2H-niobium(IV) sulfide | r²SCAN+rVV10 | shear modulus: 32.9 GPa | Young's modulus: 81.2 GPa | Poisson ratio: 0.23 | density: 4.45 g/cm³ | hydrostatic bulk modulus: 36.5 GPa | universal anisotropy index: 4.6; vs experiment: density 4.41 g/cm³ (hexagonal); NbS2 (3-layer polytype, R3m): bulk modulus 57 GPa (powder X-ray diffraction in a diamond anvil cell to 14 GPa)
RbV2MoO8 (P-1) | r²SCAN+U | field gradient Vzz (Rb): -2.50 ×10²¹ V/m² | field gradient's asymmetry (Rb): 0.57 | quadrupole coupling size (Rb): 8.07 MHz | highest NQR line (Rb): 4.25 MHz | field gradient Vzz (V): -2.51 ×10²¹ V/m² | field gradient's asymmetry (V): 0.66